optB86b-vdW gives intermetallic BaAuGaSn<sub>2</sub> (No. 107) a cell volume per atom of 26.1 A^3/atom.

PET-OMAD-S (machine-learned potential) gives intermetallic Ti<sub>3</sub>ZnAl<sub>2</sub> (No. 65) a cell volume per atom of 15.4 A^3/atom.

AM05 gives the calcium gold aluminum germanide Ca<sub>3</sub>AuAl<sub>3</sub>Ge<sub>2</sub> (No. 189) a cell volume per atom of 20.3 A^3/atom.

rVV10 predicts that VWSe<sub>2</sub>Te<sub>2</sub> (No. 187) has a cell volume per atom of 23.8 A^3/atom.

hybrid DFT (HSE06) predicts that La2Rh3Ni (R-3m) has a cell volume per atom of 17.8 A^3/atom.

WC gives the yttrium iridium silicide Y<sub>2</sub>IrSi (No. 38) a cell volume per atom of 21.3 A^3/atom.

hybrid DFT (HSE06) predicts that intermetallic V<sub>2</sub>Cr<sub>3</sub> (No. 139) has a cell volume per atom of 11.8 A^3/atom.

B3LYP+SOC gives Na2BaSnCl6 (R3) a cell volume per atom of 31.2 A^3/atom.

DFT (LDA) predicts that intermetallic Ba<sub>2</sub>Ag (No. 139) has a cell volume per atom of 38.3 A^3/atom.

hybrid DFT (HSE06) gives intermetallic NbPt (No. 51) a cell volume per atom of 16.0 A^3/atom.

HSEsol predicts that the strontium niobium oxide Sr<sub>2</sub>NbO<sub>4</sub> (No. 139) has a cell volume per atom of 14.2 A^3/atom.

r2SCAN-L gives purple plague (AuAl<sub>2</sub>) (No. 225) (biaxial ε<sub>∥</sub> = +1.2%, (001) plane) a cell volume per atom of 18.3 A^3/atom. Experiment gives unstrained AuAl2 (Fm-3m) a volume of 18.00 Å³/atom (diffraction).

DFT-PBEsol gives AgBF<sub>4</sub> (No. 63) a cell volume per atom of 13.5 A^3/atom. In the lab, AgBF4 (Pnma) shows a volume of 12.09 Å³/atom (diffraction).

vdW-DF-cx predicts that InGaSSe (No. 160) (biaxial ε<sub>∥</sub> = -1%, (0001) plane) has a cell volume per atom of 25.5 A^3/atom.

HISS predicts that intermetallic ZrPdGa (No. 8) has a cell volume per atom of 17.0 A^3/atom.

r2SCAN+D3(BJ)-ATM gives Li2LaGaO4 (I-42m) a cell volume per atom of 11.4 A^3/atom.

DFT (r2SCAN) predicts that the magnesium cadmium telluride MgCd<sub>3</sub>Te<sub>4</sub> (No. 38) has a cell volume per atom of 34.9 A^3/atom.

r2SCAN0 gives the magnesium aluminum selenide MgAl<sub>2</sub>Se<sub>4</sub> (No. 227) a cell volume per atom of 21.9 A^3/atom.

PET-OMat-S+D3(BJ) (machine-learned potential) gives the yttrium silver telluride YAgTe<sub>2</sub> (No. 10) a cell volume per atom of 30.0 A^3/atom.

DFT-PBEsol predicts that intermetallic WMoSn (No. 139) (biaxial ε<sub>∥</sub> = +0.5%, (001) plane) has a cell volume per atom of 18.5 A^3/atom.

rev-vdW-DF2 gives 2H-TaS2 (P63/mmc) a cell volume per atom of 19.2 A^3/atom. Experimentally, TaS2 (P63/mmc) has a volume of 19.18 Å³/atom (diffraction).

DFT-PBEsol predicts that the lithium silver bismuth bromide Li<sub>2</sub>AgBiBr<sub>6</sub> (No. 146) (biaxial ε<sub>∥</sub> = +3%, (0001) plane) has a cell volume per atom of 27.3 A^3/atom.

DFT-PBEsol gives the scandium gallium aluminum nitride ScGa<sub>2</sub>AlN<sub>4</sub> (No. 156) (biaxial ε<sub>∥</sub> = -3%, (0001) plane) a cell volume per atom of 11.4 A^3/atom.

DFT-PBEsol gives intermetallic LaCuAl<sub>2</sub>Ga (No. 107) (biaxial ε<sub>∥</sub> = +1.5%, (001) plane) a cell volume per atom of 19.1 A^3/atom.

PET-MAD-S 1.6 (machine-learned potential) gives the barium indium arsenide Ba<sub>3</sub>In<sub>2</sub>As<sub>4</sub> (No. 12) a cell volume per atom of 31.7 A^3/atom.

SCAN gives the sodium silver hafnium selenide NaAg<sub>3</sub>HfSe<sub>4</sub> (No. 215) a cell volume per atom of 27.3 A^3/atom.

DFT-PBEsol predicts that Sr4SnTe5 (I4/mmm) (-0.75% uniaxial strain along [001]) has a cell volume per atom of 34.9 A^3/atom.

DFT (r2SCAN) gives FrCs<sub>2</sub>I<sub>3</sub>Cl<sub>6</sub> (No. 12) a cell volume per atom of 36.7 A^3/atom.

DFT-PBEsol predicts that Al<sub>2</sub>BP<sub>3</sub> (No. 156) (3 GPa) has a cell volume per atom of 17.0 A^3/atom.

SCAN+rVV10 gives RbIn2TlSe4 (P-6m2) (+2% biaxial strain in the (10-10) plane) a cell volume per atom of 28.1 A^3/atom.

TM predicts that R-Nb2O5 (C2/m) (+2% uniaxial strain along [010]) has a cell volume per atom of 14.2 A^3/atom. In experiments on unstrained Nb2O5 (C2/m), the volume is 14.64 Å³/atom (diffraction).

MACE-MPA-0 (machine-learned potential) predicts that NaBO<sub>2</sub> (No. 122) has a cell volume per atom of 8.8 A^3/atom. When NaBO2 (R-3c) is measured, the volume is 11.08 Å³/atom (diffraction).